crystal; space group; system; theory; remark; result; measured
Mo2NbTaAs4; P-1, No. 2; periodic 2/2 multilayer; PBE; -; "mass density 9.209 g cm⁻³; mean distance to the closest neighbouring atom 2.555 Å; a 6.117 Å; b lattice parameter 6.528 Å; c lattice constant 6.913 Å; mean nearest-neighbour (NN) distance of niobium for a coordination number of 6 2.673 Å"; -
Ru2SiP; Pmc21, No. 26; -; PBEsol; -; cell volume per atom 13.1 A^3/atom; -
wurtzite AlN; P63mc; -; PET-MAD-S 1.6 (machine-learned potential); -; cell volume per atom 10.4 A^3/atom; volume 10.43 Å³/atom (diffraction)
cubic perovskite BaGeO3; Pm-3m; -; PBEsol+D3(BJ); doubtful: it includes the strain energy of another functional's geometry; formation energy from the elements -2.33 eV atom⁻¹; -
MnCoSi; P63/mmc; -; PET-OMat-S (machine-learned potential); -; cell volume per atom 11.3 A^3/atom; MnCoSi (Pnma): volume 12.27 Å³/atom (diffraction)
chalcopyrite CuGaS2; I-42d; -; r2SCAN; -; conduction-band effective mass 0.16 m_e; electron mass 0.13 m_e (phase-shift-difference)
Bi2AuAgBa2; P-3m1, No. 164; periodic 2/2 multilayer; RPBE; -; "VRH shear modulus G 20.44 GPa; VRH-averaged elastic modulus E 51.16 GPa; isotropic Poisson ratio (VRH) 0.251; isotropic aggregate VP 2.808 km s⁻¹; transverse wave speed cT in a polycrystalline solid 1.618 km s⁻¹; Debye temperature (elastic) 163.0 K"; -
tin(IV) sulfide; -; 2D sheet, 2L, parallel, top-layer S over bottom-layer Sn; HSE06+D3(BJ); -; computed lowest direct band-gap energy E_dir 2.435 eV; -